DFT results

We ran DFT (PBEsol) on IrRu3Ge4 [R3] and found that its density is 11.42 g/cm³, its mean distance to the nearest neighbour is 2.446 Å, its lattice constant a is 6.855 Å, its lattice constant c is 8.427 Å and its mean distance from the Ir site to its 13 nearest neighbours is 2.781 Å.
When Cs2YbBrCl3 [Cmmm, #65] is calculated with HSE06 hybrid DFT, the volume is 36.8 Å³/atom.
We ran DFT (PBEsol) on Fe6CoSi [P4/mmm] (+1% biaxial strain in the (110) plane) and found that its volume is 10.9 Å³/atom.
We ran DFT (PBEsol) on SmYCo [Immm, #71] (+1% biaxial strain in the (100) plane) (remark: doubtful) and found that its lattice constant a is 3.652 Å, its lattice constant b is 6.892 Å, its lattice constant c is 11.79 Å, its density is 6.673 g/cm³, its mean distance to the nearest neighbour is 2.603 Å and its shortest distance from Y to its first shell of neighbours is 2.754 Å.
We ran DD-r2SCANH on BaGa4O7 [Pmn2_1, #31] (-1% biaxial strain in the (001) plane) and found that its calculated smallest direct gap is 6.104 eV.
When MgHg2Zn3Te6 [P3m1, #156] is calculated with HSE12s, the calculated band gap is 1.22 eV.
When Sc2Rh4ZnAl [R-3m, #166] is calculated with DFT-LDA, the density of states within about 0.2 eV of the Fermi level is 0.337 states/eV per atom.
When CuAl3In2Se8 [P-4, #81] is calculated with evGW0@r2SCAN, the calculated band gap is 1.44 eV.
Measurements on unstrained SrCuSF (P4/nmm) find a band gap of 3.1 eV. We ran HSE06 hybrid DFT on SrCuSF [P4/nmm, #129] (-3.6% uniaxial strain along [001]) and found that its calculated smallest direct gap is 2.938 eV, its median energy of the optical transitions is 7.742 eV, its energy relative to the unstrained cell is 5.019 meV/atom and its uniaxial stress, positive in tension is -2.319 GPa.
We ran rVV10 on C16H12Te2 [P2_1/c, #14] (remark: doubtful: the cell isn't fully relaxed) and found that its calculated band gap is 1.07 eV.
We ran optB86b-vdW on Sr4Se3 [R-3m, #166] (remark: doubtful: it includes the strain energy of another functional's geometry) and found that its energy of formation is -1.79 eV/atom.
We ran DFT-LDA on Ta2Cr [I4/mmm, #139] and found that its bulk modulus is 245 GPa.